Computed values

| crystal | space group | case | theory | remark | result | measured |
|---|---|---|---|---|---|---|
| Sn2Ta2Se7Te | Pm | - | rev-vdW-DF2 | - | ΔEf -0.5 eV/atom | - |
| MnRuSr₂O₆ | P4/mbm, #127 | - | PBEsol | doubtful | total energy with respect to the I4/m-ordered phase -22.29 meV per atom | - |
| Ni₂Pt₂Co₃Mn | P4̄m2, #115 | at 12 gigapascals | HSE06 | - | calculated energy band gap 0.0 eV | - |
| Ni₂PdHfSi₄ | Pm, #6 | - | r2SCAN | doubtful: it relaxed to a cell whose proportions differ from the given one's by over 8% | ΔEf -0.4 eV/atom | - |
| U₃O₈ | Cmcm, #63 | - | PBEsol | - | mean atomic volume 15 Å^3/atom | volume = 15.27 Å³/atom (diffraction) |
| InBa₂SbP | P2₁/m, #11 | at 0.5 gigapascals | PBEsol | - | mean atomic volume 34 Å^3/atom | - |
| RuCoCe₂Si₂ | P4̄m2, #115 | - | PBEsol | - | calculated density 7.509 g/cm³; average nearest-neighbour interatomic distance 2.584 angstrom; cell length a 4.024 angstrom; length of lattice vector c 6.780 angstrom; mean distance between the cobalt site and the 4 closest atoms 2.379 angstrom | - |
| FePt4PdAs | P4/mmm | - | SevenNet-0 (machine-learned potential) | - | shear modulus (VRH average) 55.72 GPa; isotropic Young's modulus in the Voigt–Reuss–Hill (VRH) scheme 151.7 GPa; elastic modulus C11 256.9 GPa; elastic modulus C12 167.0 GPa; elastic modulus C13 148.1 GPa; elastic modulus C33 212.2 GPa | - |
| B₂PSb | R3m, #160 | - | HSE06 | - | calculated smallest direct gap 1.766 eV | - |
| orthorhombic FeSi₂ | - | biaxial ε∥ = +3%, (100) plane | HSE06 | - | calculated energy band gap 1.5 eV | unstrained FeSi2 (beta (orthorhombic), Cmce): band gap = 0.81 eV (single crystal, 4 K, optical transmission) |
| Ba3CaSi2O9 | P-3m1 | - | PBEsol | - | ΔEf -2.7 eV/atom | - |
| NiPd₂Co₅ | R3m, #160 | - | PBEsol | doubtful: the average over energy may be far from the value at the Fermi level itself, and can even change the other way | DOS near EF (about ±0.2 eV) 1.081 states/eV per atom | - |
| GaAu₂Ti | P4/mmm, #123 | - | SevenNet-l3i5 (machine-learned potential) | doubtful: it relaxed to a cell whose proportions differ from the given one's by over 8% | lowest Γ-point phonon frequency excluding acoustic modes (imaginary reported as negative) 42.59 cm⁻¹ | - |
| BAl3As2P2 | Pm | - | SevenNet-0 (machine-learned potential) | - | mean atomic volume 19 Å^3/atom | - |
| Fe3Ni | Immm | at 2 GPa | PBEsol+DMFT | - | largest local d moment surviving at long times in the paramagnet 1.918 Bohr magnetons; largest instantaneous d-electron local moment 2.413 Bohr magnetons | - |
| anti-Ruddlesden-Popper Sr₄Sb₂O | - | - | PBEsol | - | hole effective mass (harmonic mean over directions) 0.259 mₑ | - |
| Co₃Ru₅ | Im3̄m, #229 | - | AM05 | - | ΔEf 0.5 eV/atom | - |
| Ag₈V | I4/mmm, #139 | FM | BEEF-vdW | - | ΔEf 0.1 eV/atom | - |
| RbCl2 | I4/mmm | +3% biaxial strain in the (110) plane | AM05 | - | mean atomic volume 38 Å^3/atom | - |
| Ga₆Co₅Mn | Immm, #71 | - | PET-OMat-S (machine-learned potential) | - | ΔEf -0.2 eV/atom | - |
| CoTeCl | P1̄, #2 | lattice fixed to that of CoSeCl | DD-RSH-CAM | - | calculated smallest direct gap 2.083 eV | - |
| GaCoSc₂Ge | C2/m, #12 | [100] axis strained by -4.5%, remaining dimensions unchanged | r2SCAN | - | DOS near EF (about ±0.2 eV) 0.568 states/eV per atom; longitudinal stress in uniaxial tension (+) or compression (−) -9.797 GPa | - |
| Cu₃AgPt₂ | P4/mmm, #123 | - | r2SCAN | - | ΔEf -0.1 eV/atom | - |
| Mn2Al3Ga3 | C222 | +2.4% biaxial strain in the (001) plane, other dimensions held | r2SCAN | - | magnetic moment per atom 0.7 μB per atom | - |
| TaW7 | I4/mmm | - | r2SCAN | - | DOS near EF (about ±0.2 eV) 0.341 states/eV per atom; shear modulus (VRH average) 146.0 GPa; isotropic Young's modulus in the Voigt–Reuss–Hill (VRH) scheme 377.8 GPa; elastic modulus C11 492.6 GPa; elastic modulus C12 227.6 GPa; elastic modulus C13 196.0 GPa | - |
| Ba₆K₃SbAs₂O₃ | C2/m, #12 | - | LAK | - | calculated energy band gap 0.8 eV | - |
| MgAg₂SiSeTe₃ | Cm, #8 | - | PBEsol | - | calculated smallest direct gap 0.528 eV | - |
| PtZrSr₂O₆ | I4/m, #87 | - | PBEsol | - | ΔEf -2.5 eV/atom | - |
| C₁₄H₁₈Ag₂Cl₄P₂ | C2/m, #12 | - | SCAN+rVV10 | - | calculated smallest direct gap 0.305 eV | - |
| cubic ZrBaO₃ | - | (110) in-plane biaxial strain of -3%, no out-of-plane cell relaxation | vdW-DF-C09 | - | hole effective mass (harmonic mean over directions) 1.162 mₑ; energy difference ΔE with respect to the unstrained lattice 35.16 meV per atom; average in-plane stress (σxx + σyy)/2 (tensile > 0) -13.79 GPa | - |
| InCu₂AgPd₂ | P6̄m2, #187 | - | SevenNet-l3i5 (machine-learned potential) | - | ΔEf -0.1 eV/atom | - |
| Al₃Ni₂CoZr₂Hf | Amm2, #38 | biaxial ε∥ = +1%, (001) plane | PBEsol | - | mean atomic volume 16 Å^3/atom | - |